Computed values

| compound | space group | case | observed | functional | remark | result |
|---|---|---|---|---|---|---|
| In₂Ga₂AlN₅ | R3m | - | - | r2SCAN | - | average electron effective mass 0.12 m₀ |
| Cu3TaSe3Te | R3m | - | - | TM | - | atomic volume 22.5 Å³/atom |
| CdGa₂O₄ | P-42m | +1.2% (001) biaxial strain | - | r2SCAN+D4 | - | wavenumber of the lowest-lying optical phonon at the Brillouin zone centre (negative if imaginary) 88.32 cm⁻¹; mean electronic dielectric constant ε_∞ 3.570; isotropically averaged refractive index n(λ → ∞) 1.889 |
| AgBiO2 | C2/m | - | - | RPA@r2SCAN | - | formation energy -0.81 eV per atom |
| Ba₃PtAu₂Sb₃ | R32 | - | - | HSE06 | - | bulk modulus K 53 GPa |
| CaBi2SnO6 | R3 | +0.5% uniaxial strain along [11-20] | - | r2SCAN+D3(BJ)-ATM | - | mean electronic dielectric constant ε_∞ 5.034; isotropically averaged refractive index n(λ → ∞) 2.244 |
| ScCuZnAl | F-43m | - | - | r2SCAN | without LO-TO splitting | highest-frequency Γ mode without LO–TO splitting 275 cm⁻¹ |
| CdInAsS | R3m | - | - | PBEsol | - | Hill-averaged shear modulus G_H 22.24 GPa; E_VRH 59.10 GPa; elastic tensor component C11 93.81 GPa; elastic tensor component C12 42.62 GPa; elastic tensor component C13 36.26 GPa; elastic tensor component C33 98.81 GPa |
| GdCuMnGe2 | I-4m2 | -3.6% biaxial strain in the (100) plane | - | HSE06 | - | density of states N(E) averaged over approximately E_F ± 0.2 eV 0.280 states/eV per atom; DOS spin polarization near E_F -44.22 %; maximum atom-resolved spin moment 7.158 μB; strain-induced change in total energy 30.89 meV per atom; mean in-plane stress (negative in compression) -8.086 GPa |
| WCu4 | I4/m | - | - | MACE-MPA-0 (machine-learned potential) | doubtful: it relaxed to a cell whose proportions differ from the given one's by over 8% | bulk modulus K 178 GPa |
| Be₃ZnSe₄ | P-43m | at p = 10 GPa | - | MN15-L | - | theoretical band-gap energy 2.90 eV |
| Sr₂GaAl₇ | P-4m2 | - | - | r2SCAN | - | density of states N(E) averaged over approximately E_F ± 0.2 eV 0.192 states/eV per atom |
| LiAgZnIn | F-43m | - | - | HSE12 | without LO-TO splitting | highest-frequency Γ mode without LO–TO splitting 309 cm⁻¹ |
| LaHfNi₂Ge₂ | P-3m1 | at the lattice parameters of LaTiNi₂Ge₂ | - | HSEsol+SOC | - | theoretical band-gap energy 0.00 eV |
| GaAl4N5 | I4/m | - | - | r2SCAN | - | harmonic average of the effective mass of holes over crystal directions 0.587 m₀ |
| CaCu₂Sn₂ | C2/m | - | a = 10.943, b = 4.222, c = 4.834 Å (diffraction, on the paper's own axes) | r2SCAN | - | volumetric mass density 6.361 g/cm³; ⟨d_NN⟩ 2.668 Å; a-axis length 10.92 Å; b-axis length 4.223 Å; length of lattice vector c 4.803 Å; lattice angle β of the conventional cell 107.5 degrees |
| Zr₂Sn | P6₃/mmc | - | - | HSE06 | - | atomic volume 21.8 Å³/atom |
| BaMn₂Sb₂ | I4/mmm | +3% uniaxial strain parallel to [100] | - | MACE-MPA-0 (machine-learned potential) | not the ground state | strain-induced change in total energy 3.895 meV per atom; uniaxial stress (+ tensile, − compressive) 1.609 GPa |
| Zn₃S₂Se | P3m1 | -1.5% (0001) biaxial strain | - | PET-OMAD-S+D3(BJ) (machine-learned potential) | - | isotropic average of the lattice thermal conductivity tensor at 300 K 18.04 W/m·K; in-plane (⊥ c) lattice thermal conductivity at 300 K 18.61 W/m·K; κ_ph ∥ c at 300 K 16.89 W/m·K; orientation-averaged phonon thermal conductivity at 300 K for isotopically pure material 19.07 W/m·K |
| Ca₂SnTe₃ | Immm | +2% uniaxial strain parallel to [010] | - | PBEsol | without LO-TO splitting | highest-frequency Γ mode without LO–TO splitting 182 cm⁻¹ |
| HfIr₂B₂ | I4/mmm | - | - | BEEF-vdW | - | atomic volume 12.5 Å³/atom |
| RhCuAl₂ | Pmmm | at the lattice parameters of AgCuAl₂ | - | r2SCAN | - | theoretical band-gap energy 0.00 eV |
| Ta₃Nb₃Pt₂ | Pmm2 | - | - | HSE06 | - | theoretical band-gap energy 0.00 eV |
| kesterite CuAgZnSnS₄ | - | - | - | LDA | doubtful: it includes the strain energy of another functional's geometry | formation energy -0.49 eV per atom |
| Al₄SbPBi₂ | I-4 | - | - | MACE-MPA-0 (machine-learned potential) | - | bulk modulus K 53 GPa |
| Zr₂VAlN₂ | Imm2 | - | - | PET-OMat-S (machine-learned potential) | without LO-TO splitting | highest-frequency Γ mode without LO–TO splitting 660 cm⁻¹ |
| In₃GaN₂As₂ | Cm | -0.5% (010) biaxial strain | - | HSE06 | - | strain-induced change in total energy 0.534 meV per atom; mean in-plane stress (negative in compression) -0.909 GPa |
| Nb₁₀SnPb | C2/m | - | - | mTASK | - | theoretical band-gap energy 0.00 eV |
| YAuSSe | Cmm2 | - | - | BEEF-vdW | without LO-TO splitting | highest-frequency Γ mode without LO–TO splitting 279 cm⁻¹ |
| HP1-SiS₂ | P2₁/c | at p = 2 GPa | - | HSE06+D3 | - | wavenumber of the lowest-lying optical phonon at the Brillouin zone centre (negative if imaginary) 87.64 cm⁻¹ |
| BaSrCa₂O₂Te₂ | P3m1 | - | - | PBEsol | without LO-TO splitting | highest-frequency Γ mode without LO–TO splitting 543 cm⁻¹ |
| TiZr₃Ga₂ | Fmm2 | - | - | SCAN | - | density of states N(E) averaged over approximately E_F ± 0.2 eV 0.947 states/eV per atom |